Crystal; Symmetry; measured; Functional; Remark; Calculated band gap [eV]
As₄Ba₃Ga₂; C2/c, no. 15; -; HSE06 hybrid DFT; -; 1.43
H₆IrK₂Na; Fm3̄m, no. 225; -; HSE06 hybrid DFT; -; 3.89
SnSbAs; P3m1; -; r2SCAN+rVV10; -; 0.00
Sr3PtGe3; C2/m; -; r2SCAN meta-GGA; -; 0.00
dehydroxylated pyrophyllite (Al₂O₁₁Si₄); P1̄, no. 2; -; GW (G0W0 from r2SCAN); -; 7.96
V6O5F19; P1; -; r2SCAN+U+rVV10; -; 1.74
C3H11N6O3PS2; P-1; -; r2SCAN+rVV10; -; 3.90
Na₂NbO₆U; P4mm, no. 99; -; HSE06 hybrid DFT; -; 3.59
O₃OsTl; R3̄, no. 148; -; HSE06 hybrid DFT; -; 1.97
Br₂MnO₂Sn₂; C2/m, no. 12; -; HSE06 hybrid DFT; -; 2.76
AgMnPSr; P4/nmm, no. 129; -; HSE06 hybrid DFT; -; 0.00
Ba₄FeO₁₀Ti₂; Cmce, no. 64; -; r2SCAN+U; -; 2.13
Ca₅Pt₆Y; Cmmm, no. 65; -; r2SCAN meta-GGA; -; 0.00
HfMnO₄; P2/c, no. 13; -; HSE06 hybrid DFT; -; 3.17
NbSn₃Ti₅; P6₃/mcm, no. 193; -; r2SCAN meta-GGA; -; 0.00
Fr₂LiCmBr₆; Fm3̄m, no. 225; -; HSE06 hybrid DFT; -; 5.27
Cs₂Ho₂PaS₆; C2/m, no. 12; -; r2SCAN+rVV10; 4f levels left out; 0.64
Cl₈Cu₂LiU; P1̄, no. 2; -; HSE06 hybrid DFT; -; 1.58
MgNbRhZn; F4̄3m, no. 216; -; r2SCAN meta-GGA; -; 0.00
CaCrB3O7; Cmme; -; HSE06 hybrid DFT; -; 4.56
Ca₂Co₂NP₂; C2/m, no. 12; -; HSE06 hybrid DFT; -; 0.00
F₆Fr₃Zn; Fm3̄m, no. 225; -; HSE06 hybrid DFT; -; 0.23
AuBr₂; P1̄, no. 2; -; r2SCAN+rVV10; -; 0.72
FFr₃H₂; Immm, no. 71; -; HSE06 hybrid DFT; -; 3.36
Cl₈RbTlV₂; R3̄, no. 148; -; r2SCAN+U+rVV10; -; 2.17
Br₄In₂KTl; P2/m, no. 10; -; HSE06 hybrid DFT; -; 2.31
BaNb₂O₆; Pmma, no. 51; BaNb2O6 (C2221): band gap = 3.77 eV (powder, diffuse reflectance); HSE06 hybrid DFT; -; 3.27
H₆MgSr₂; P3̄m1, no. 164; -; HSE06 hybrid DFT; -; 3.72
B₂F₈Ge; C2/m, no. 12; -; r2SCAN+rVV10; -; 5.70
Ca2RhN2; I4/mmm; -; HSE06 hybrid DFT; -; 0.00
SbSe₄Y₅; Immm, no. 71; -; HSE06 hybrid DFT; -; 0.00
FrAgPaSe3; Cmcm; -; HSE06 hybrid DFT; -; 2.62